Q: What does LDA give for MgCd₂S₂Se in I4̄m2, #119?
A: The volume is 24 Å³/atom.

Task: estimate the r2SCAN+D3(BJ) result for SrHOCl in P6₃mc, #186.
Answer: volume 18 Å³/atom

Task: estimate the HSE06 result for full-Heusler MnFe₂Si (+0.75% [001] uniaxial strain) (remark: doubtful).
Answer: volume 12 Å³/atom
When unstrained MnFe2Si (Fm-3m) is measured, the volume is 10.92 Å³/atom (diffraction).

Task: estimate the r2SCAN result for Co2NiAl in P4/mmm.
Answer: volume 11 Å³/atom

Task: estimate the PET-OMAD-S+D3(BJ) (machine-learned potential) result for Sc2InY3N6 in P-3m1.
Answer: volume 13 Å³/atom

Task: estimate the optB88-vdW result for Cu₂SiSe₃ in Imm2, #44.
Answer: volume 22 Å³/atom

Task: estimate the r2SCAN+rVV10 result for Li2PbGeCl6 in R3.
Answer: volume 24 Å³/atom

Task: estimate the HSE06 result for CaMgTe₂ in R3̄m, #166.
Answer: volume 29 Å³/atom

Q: What does AM05 give for YZr₃ in P4/mmm, #123?
A: The volume is 24 Å³/atom.

Q: What does PBE0-1/3 give for CaHg₂Zn₂Te₅ in R3m, #160?
A: The volume is 34 Å³/atom.

Task: estimate the PET-MAD-S 1.6 (machine-learned potential) result for Cs₂HgF₅ in P4/mmm, #123.
Answer: volume 23 Å³/atom

Q: What does MACE-MPA-0 (machine-learned potential) give for Ru2CuNi in P4mm?
A: The volume is 13 Å³/atom.

Q: What does PBEsol give for ordered In₀.₂₅Ga₀.₆₂₅Al₀.₁₂₅P in P3m1, #156?
A: The volume is 21 Å³/atom.

Q: What does MACE-MPA-0 (machine-learned potential) give for Hf₃RuN₄ in Cmmm, #65?
A: The volume is 11 Å³/atom.

Task: estimate the WC result for Ba₂CN₂Br₂ in C2/m, #12.
Answer: volume 26 Å³/atom

Q: What does r2SCAN+rVV10 give for Sr₂Cr₃As₂O₂ in I4̄m2, #119 (P = 4 GPa)?
A: The volume is 16 Å³/atom.

Q: What does PBEsol give for Ti₆SnTe₂ in P6̄2m, #189?
A: The volume is 18 Å³/atom.

Q: What does PBEsol give for ordered In₀.₂Ga₀.₈Sb₀.₄As₀.₆ in R3m, #160?
A: The volume is 26 Å³/atom.

Q: What does PBEsol give for Ba2HfS4 in I4/mmm?
A: The volume is 27 Å³/atom.

Task: estimate the PET-OMAD-S (machine-learned potential) result for Al₂NP in P3m1, #156.
Answer: volume 15 Å³/atom

Task: estimate the r2SCAN result for HgAuBi₂As₂ in Pm, #6.
Answer: volume 26 Å³/atom

Task: estimate the AM05 result for half-Heusler NaMgP.
Answer: volume 21 Å³/atom

Task: estimate the SevenNet-l3i5 (machine-learned potential) result for Pd₈B₃C in P422, #89.
Answer: volume 12 Å³/atom

Task: estimate the r2SCAN result for orthorhombic Cu2GeSe3 in Imm2.
Answer: volume 22 Å³/atom
In the lab, Cu2GeSe3 (Cc) shows a volume of 21.48 Å³/atom (293 K, diffraction).

Task: estimate the r2SCAN result for CuAu-ordered CuInS2 in P-4m2 (+2% biaxial strain in the (100) plane).
Answer: volume 22 Å³/atom
When unstrained CuInS2 (I-42d) is measured, the volume is 21.20 Å³/atom (diffraction).

Task: estimate the rigid-ion Morse (force field) result for Ruddlesden-Popper Sr2TiO4 in I4/mmm.
Answer: volume 14 Å³/atom
As measured, it has a volume of 13.58 Å³/atom (diffraction).

Task: estimate the r2SCAN result for BaSrBiSbO6 in Cm.
Answer: volume 15 Å³/atom

Task: estimate the PBEsol result for Ca₂PdZnP₂ in P6̄m2, #187.
Answer: volume 20 Å³/atom

Task: estimate the SG4 result for InAlSe2 in C2/c.
Answer: volume 24 Å³/atom

Task: estimate the LDA result for InAl₂PAs₂ in Imm2, #44 (P = 2 GPa).
Answer: volume 22 Å³/atom

Q: What does MACE-MPA-0 (machine-learned potential) give for ordered Hf₀.₅Ti₀.₅O₂ in Pmn2₁, #31?
A: The volume is 13 Å³/atom.

Q: What does r2SCAN give for ordered Cd₀.₁₂₅Zn₀.₈₇₅Se₀.₂₅Te₀.₇₅ in Pmm2, #25 ((010) in-plane biaxial strain of +1.6%)?
A: The volume is 28 Å³/atom.